At the OFR2 level, Hf₂Pd₃Ag (space group P4mm, #99) shows a volume of 17 Å³ per atom. According to DFT (PBEsol), MgCd4Se2Te3 (space group R3m) has a volume of 31 Å³ per atom. According to DFT (PBEsol), 2H-ScCuO₂ (-2% uniaxial deformation along [0001]) has a volume of 12 Å³ per atom. In the lab, unstrained ScCuO2 (P63/mmc) shows a volume of 12.79 Å³/atom (250 K, diffraction). At the DFT (r2SCAN) level, Co₂MnFe (space group P4/mmm, #123) shows a volume of 11 Å³ per atom. According to PET-OMat-S (machine-learned potential), AgAuSn4 (space group P4/mmm) has a volume of 26 Å³ per atom. According to DFT (PBEsol), ordered NbSe₀.₇₅S₀.₂₅ (space group P6̄m2, #187) (under 15 GPa) has a volume of 16 Å³ per atom. According to vdW-DF3-opt1, MgCd₃S₂Se₂ (space group R3m, #160) has a volume of 26 Å³ per atom. According to DFT (PBEsol), LiAgIn2Se3Te (space group P1) has a volume of 28 Å³ per atom. At the rigid-ion Morse (force field) level, BaMg₂O₃ (space group Immm, #71) (biaxially strained by -0.75% in the (010) plane) shows a volume of 13 Å³ per atom. At the DFT (r2SCAN) level, EuOH (space group R-3m) (-3% biaxial strain in the (0001) plane) shows a volume of 13 Å³ per atom. According to vdW-DF-cx, Li₂ZnBrCl₃ (space group Cm, #8) has a volume of 24 Å³ per atom. According to SevenNet-0 (machine-learned potential), CaScCu2Ge2 (space group P-3m1) has a volume of 18 Å³ per atom. According to PET-OMat-S (machine-learned potential), CdZn3SeTe3 (space group Pmm2) has a volume of 30 Å³ per atom. According to GFN1-xTB (tight binding), Al5P4As (space group I-4m2) (at 3 GPa) has a volume of 21 Å³ per atom. According to MS2, SrMg₂H₆ (space group P4/mmm, #123) has a volume of 13 Å³ per atom. At the MS-B86bl level, Cs2AgAuTe2 (space group Amm2) shows a volume of 39 Å³ per atom. According to BEEF-vdW, V3Zn6Al2Ga (space group C2/m) has a volume of 14 Å³ per atom. At the DFT (PBEsol) level, Cu₂ZnPbSe₄ (space group I4̄, #82) shows a volume of 23 Å³ per atom. At the DFT (PBEsol) level, La₆Al₂O (space group Fm3̄m, #225) (-0.75% uniaxial deformation along [110]) shows a volume of 27 Å³ per atom. At the hybrid DFT (HSE06) level, Mg₂Sn₃S₃Se₂ (space group R3̄m, #166) shows a volume of 23 Å³ per atom. According to hybrid DFT (HSE06), W2Nb2Ge3Si5 (space group P4mm) has a volume of 14 Å³ per atom. According to PET-OMat-S (machine-learned potential), CsVBr₆ (space group C2/m, #12) has a volume of 39 Å³ per atom. According to HISS, tetragonal GeP (space group I4mm) has a volume of 17 Å³ per atom. In experiments on GeP (C2/m), the volume is 20.75 Å³/atom (90 K, diffraction). According to DFT (PBEsol), Sn5SSeTe3 (space group Cm) has a volume of 28 Å³ per atom. At the r²SCAN+rVV10 level, MoO3-II (space group P21/m) (-0.75% uniaxial strain along [001]) shows a volume of 12 Å³ per atom. As measured, unstrained MoO3 (Pnma) has a volume of 12.69 Å³/atom (diffraction). At the SevenNet-l3i5 (machine-learned potential) level, MgSc2GeO6 (space group P-3m1) shows a volume of 13 Å³ per atom. At the DFT (PBEsol) level, Mg2Zn3S4Se (space group Imm2) shows a volume of 21 Å³ per atom. At the PET-OMat-S (machine-learned potential) level, TaTi3Si4 (space group Pmm2) shows a volume of 15 Å³ per atom. According to hybrid DFT (HSE06), Li₂ScTlS₂Se₂ (space group P1, #1) (-2.25% uniaxial deformation along [010]) has a volume of 25 Å³ per atom. According to hybrid DFT (HSE06), TiV2MoN4 (space group P3m1) has a volume of 9 Å³ per atom. According to r²SCAN+D3(BJ), WReS₃Te (space group P3m1, #156) has a volume of 19 Å³ per atom. At the SevenNet-l3i5 (machine-learned potential) level, GaAl₃BSb₅ (space group R3m, #160) shows a volume of 28 Å³ per atom.